Simulation summary

crystal, space group, theory, shear modulus G [GPa], Young's modulus E [GPa], measured
tetragonal As2CuTh, "P4/nmm, #129", r²SCAN, 49, 127, -
Ni2PdSi, Cmcm, r²SCAN, 68, 182, -
double perovskite O6SbSr2Y, -, r²SCAN, 78, 198, -
orthorhombic BFeW, "Pnma, #62", r²SCAN, 178, 441, -
monoclinic N4Y3Zr2, "C2/m, #12", r²SCAN, 111, 270, -
C49 TiSi2, Cmcm, r²SCAN, 116, 270, "TiSi2 (C49, Cmcm): Young's modulus = 142 GPa (film, wafer curvature); TiSi2 (Fddd): shear modulus = 116.9 GPa (single crystal, Hill average of Nakamura's measured elastic constants)"
cubic SnTa, "P213, #198", r²SCAN, 46.7, 127, -
hexagonal Co2Hf3Zn3, "P-62m, #189", r²SCAN, 44, 120, -
NiAs-type titanium monoantimonide, -, r²SCAN, 47, 120, -
TaW, Cmmm, r²SCAN, 77, 210, -
hexagonal thallium metal, "P63/mmc, #194", r²SCAN, 6, 16, "shear modulus = 2.75 GPa (hcp), Young's modulus = 8 GPa (298 K)"
orthorhombic Al5Cu2Nd, "Immm, #71", r²SCAN, 67, 164, -
hexagonal AlTi7, "P-6m2, #187", r²SCAN, 55, 142, -
orthorhombic CaZn2, "Imma, #74", r²SCAN, 27, 69, -
orthorhombic Mg2SSe2Zn, "Cmc21, #36", r²SCAN, 21, 57, -
Pm2YSi2, P4/mbm, r²SCAN, 53, 128, -
tetragonal LaNb2O7Rb, "P4/mmm, #123", r²SCAN, 31, 83, -
monoclinic As3Cd2NSn2, "C2, #5", r²SCAN, 28, 73, -
tetragonal PdPt2Sc4, "I4/mmm, #139", GGA-PBEsol, 38, 103, -
SrMg5Sb4, P-3m1, r²SCAN, 21, 54, -
MgCdZn2S4, I-42m, r²SCAN, 25, 68, -
tetragonal Cu2O5S2Sc2Sr3, "I4/mmm, #139", r²SCAN, 50, 128, -
MgCrO4, Cmcm, r2SCAN+rVV10, 50, 122, -
orthorhombic Au3Bi4Cs2, "Fmmm, #69", r²SCAN, 5, 13, -
orthorhombic N4ScTi3, "Cmmm, #65", r²SCAN, 194, 471, -
orthorhombic zinc monoarsenide, -, r²SCAN, 44, 111, -
monoclinic Ga4O8Sn, "C2/m, #12", r²SCAN, 73, 190, -
orthorhombic La2O5Zr, "Pnma, #62", r²SCAN, 62, 163, -
CuBe2GaS4, I-4, r²SCAN, 53, 134, -
orthorhombic FeGe2Mn3, "Amm2, #38", r²SCAN, 52, 133, -
orthorhombic AlIn2N3, "Cmc21, #36", r2SCAN+rVV10, 77, 199, -
monoclinic Au2Ca3La, "P21/m, #11", r²SCAN, 13, 36, -